DFT results

| Compound | Space group | Theory | Volume at 300 K with vibrations by r2SCAN [Å³ per atom] | measured |
|---|---|---|---|---|
| K2Sn2Se3 | P213, no. 198 | r2SCAN, at 300 K with vibrations | 32.68 | - |
| Li6Tc3N6HF2 | P63/mcm | r2SCAN, at 300 K with vibrations | 8.81 | - |
| Nb6BiSb | Pm-3, no. 200 | r2SCAN, at 300 K with vibrations | 18.93 | - |
| WCoB | Pnma, no. 62 | r2SCAN, at 300 K with vibrations | 10.16 | volume 10.20 Å³/atom (diffraction) |
| rock-salt MgSe | Fm-3m | r2SCAN, at 300 K with vibrations | 20.85 | - |
| Zr3OsB4 | Pmmm, no. 47 | r2SCAN, at 300 K with vibrations | 12.23 | - |
| ZnSc2S4 thiospinel | - | r2SCAN, at 300 K with vibrations | 20.82 | - |
| tetragonal cesium azide | - | r2SCAN, at 300 K with vibrations | 22.76 | - |
| ScTiN2 | R-3m, no. 166 | r2SCAN, at 300 K with vibrations | 10.41 | - |
| hafnium mononitride (HfN) | R-3m, no. 166 | r2SCAN, at 300 K with vibrations | 11.73 | HfN (Fm-3m): volume 11.53 Å³/atom (diffraction) |
| ThScAu2InSn | P-4m2, no. 115 | r2SCAN, at 300 K with vibrations | 25.34 | - |
| TiGeO4 | Cmmm, no. 65 | r2SCAN, at 300 K with vibrations | 9.99 | - |
| NiTh4N4 | I4/mmm, no. 139 | r2SCAN, at 300 K with vibrations | 16.79 | - |
| Th3SbAs3 | P213, no. 198 | r2SCAN+rVV10, at 300 K with vibrations | 26.43 | - |